When Sn replacing Sb in Ca$_3$NSb [P6$_3$/mmc, No. 194] (1 in 6) is calculated with TASK (remark: doubtful), the net magnetic moment of the simulation cell (spin only) is 0.113 μ_B and the maximum site-projected spin moment is 0.018 μ_B.

When Re replacing Zn in ZnTe [F$\bar{4}$3m, No. 216] (1 in 16) is calculated with AM05 (remark: doubtful: it includes the strain energy of another functional's geometry), the substitution energy E$_{sub}$ is 4.77 eV.

We ran WC on TiNbAl$_2$ [I$\bar{4}$m2, No. 119] and found that its density of states within about 0.4 eV of the Fermi energy is 0.664 states/eV per atom.

We ran r2SCAN on BaI$_2$O$_6$ [C2/c, No. 15] and found that its theoretical bandgap is 4.13 eV.

When SrMgZn [P4/nmm] is calculated with r2SCAN, the heat of formation is -0.17 eV atom⁻¹.

When Sn replacing P in MgIn$_2$P$_2$ [P6$_3$/mmc, No. 194] (1 in 16) is calculated with r2SCAN, the density of states within about 0.4 eV of the Fermi energy is 0.117 states/eV per atom.

When Nb replacing Sc in Sc$_2$Ir$_6$B [Fm$\bar{3}$m, No. 225] (1 in 8) is calculated with rev-vdW-DF2 (remark: doubtful: it includes the strain energy of another functional's geometry), the substitution energy E$_{sub}$ is 0.29 eV.

When wolframite-type MgWO$_4$ is calculated with PBEsol, the volume is 11.0 Å³/atom. As measured, MgWO4 (P2/c) has a volume of 11.00 Å³/atom (diffraction).